First-principles data

crystal  symmetry  case  method  remark  result  expt.
NiPtF₂  #166  -  PBEsol+SOC  -  total magnetic moment per atom 0.50 μB/atom  -
AgBa  #62  (010) slab, d_slab = 4.9 Å  PBEsol  doubtful  density of states within about 0.2 eV of the Fermi energy 0.543 states/eV per atom  -
Cu₇Au₃  #12  -  EAM (force field)  -  volume per atom 13.2 A^3/atom  -
Hf2GaBi3  P-4m2  neutral O interstitial, 24-atom cell  r²SCAN  -  density of states within about 0.4 eV of the Fermi energy 0.419 states/eV per atom  -
Ag2HgBr2I2  P2  -  GW (G0W0@HSE06)  -  calculated max. energy gap near EF 2.613 eV; calculated gap between the highest occupied and lowest unoccupied levels 2.613 eV  -
NiGaSnSiO6  R3  -  PBEsol  doubtful: the cell and its end members may not have kept one structure  formation energy referenced to the R3 phases of NiGaSi₂O₆ and NiGaSn₂O₆ 60.19 meV/atom  -
La2SbSe  R-3m  (11-20) surface, 11.1 Å film  vdW-DF-cx  -  density of states within about 0.2 eV of the Fermi energy 0.530 states/eV per atom  -
Pd₈Rh  #139  (110) slab, d_slab = 11.6 Å  HSEsol  -  electron work function 5.21 eV  -
Zn₄SSe₂Te  #160  -  MACE-MPA-0 (machine-learned potential)  -  ΔHf -0.65 eV per atom  -
MgPd5Ag4  P4/mmm  -  HSE06  -  density of states within about 0.2 eV of the Fermi energy 0.183 states/eV per atom  -
D019 Fe₃Ge  -  -  PET-OMat-S (machine-learned potential)  -  volume per atom 11.9 A^3/atom  volume 12.21 Å³/atom (diffraction)
BiNO4  Aem2  sheet, 2 layers  rVV10  -  E_vac − E_CBM 5.52 eV  -
Ni₅Mg  #65  -  PBEsol  -  volume per atom 11.2 A^3/atom  -
Zn₃BeSeTe₃  #8  (010) slab, d_slab = 10.3 Å  HSE06  -  mean nearest-neighbor separation 2.442 Å; slab thickness between the outermost nuclei 9.026 Å; shortest interatomic distance d_min 2.151 Å  -
NiNb₄As  #124  Ti at the Nb position (Ti_Nb), 1 out of 16  HSE06  -  density of states within about 0.4 eV of the Fermi energy 0.580 states/eV per atom  -
GaNiV₄  #65  (010) slab, d_slab = 6.2 Å  r²SCAN  -  E_surf 3.53 J/m²  -
SnZnGeO₅  #15  -  SevenNet-0 (machine-learned potential)  -  volume per atom 13.5 A^3/atom  -
In₂Au₂Ni₃  #166  -  HSEsol  -  density of states within about 0.2 eV of the Fermi energy 0.393 states/eV per atom  -
Ni5Si  Cmmm  neutral N interstitial, 36-atom cell  PBEsol  doubtful  net spin magnetic moment per cell 0.001 Bohr magnetons  -
Ga₂Ir₂Ta₂Zr  #166  neutral Ir vacancy (V_Ir), 28-atom host supercell  PBEsol  -  density of states within about 0.4 eV of the Fermi energy 0.562 states/eV per atom  -
ordered Zr₀.₇₅Ti₀.₂₅Se₂  #166  2D sheet, 2 ML  r²SCAN+D3(BJ)  -  ionization potential 5.79 eV  -
zinc-blende magnesium selenide  #216  Sb at the Mg position (Sb_Mg), 1 out of 27  r²SCAN+D4  doubtful: it includes the strain energy of another functional's geometry  ΔE_sub 5.02 eV  -
Ga₃AlSe₂S₂Te₂  #1  -  r²SCAN  -  median energy of optical transitions 5.548 eV; formation energy referenced to the Cc phases of Ga₂SeSTe and Al₂SeSTe -3.284 meV/atom  -
Bi₂Ru  #58  -  PBEsol  -  density of states within about 0.4 eV of the Fermi energy 0.432 states/eV per atom; shear modulus (VRH average) 59.57 GPa; Hill-averaged Young's modulus 150.6 GPa; Poisson's ratio (Voigt–Reuss–Hill average) 0.264; longitudinal wave speed cL in a polycrystal 3.899 km/s; transverse wave speed cT in a polycrystalline solid 2.207 km/s  -
ScSbSe₂Te  #1  Mg at the Sb position (Mg_Sb) (next to 6 Se), 1 out of 6  BEEF-vdW  doubtful: it includes the strain energy of another functional's geometry  ΔE_sub -1.57 eV  -
CrTiZrN3  I4mm  neutral Cr-on-Zr antisite, 30-atom cell  HSE06  -  density of states within about 0.4 eV of the Fermi energy 0.255 states/eV per atom; spin polarization ratio near the Fermi energy -8.73 %; net spin magnetic moment per cell 14.56 Bohr magnetons; maximum local spin moment 3.001 Bohr magnetons  -
Pb₂TlKBr₆  #146  Sb at the Pb position (Sb_Pb) (site 1 of 2), 1 out of 6  PBEsol  doubtful: the moment doesn't fit the electron count, so bands are partly filled on this k-mesh  net spin magnetic moment per cell 0.556 Bohr magnetons; maximum local spin moment 0.183 Bohr magnetons  -
6H-Ta₂Ba₄O₉  #176  Ge at the Ta position (Ge_Ta), 1 out of 4  r²SCAN+D3(BJ)  -  net spin magnetic moment per cell 1 Bohr magnetons; maximum local spin moment 0.230 Bohr magnetons  -
CaLi₂I₄  #12  (110) slab, d_slab = 13.0 Å  PBEsol  -  E_surf 0.19 J/m²  -
La6SbBi5  C2/m  As substituting for Bi (site 1 of 3), 1 in 15  PBEsol  -  ΔE_sub -0.72 eV  -
PtBa₂Si  #160  neutral Pt-on-Si antisite (Pt_Si), 28-atom host supercell  r²SCAN+SOC  -  density of states within about 0.4 eV of the Fermi energy 0.763 states/eV per atom  -
Sc2TiRu3Si3  Amm2  (010) surface, 11.6 Å film  vdW-DF3-opt2  -  density of states within about 0.2 eV of the Fermi energy 0.644 states/eV per atom  -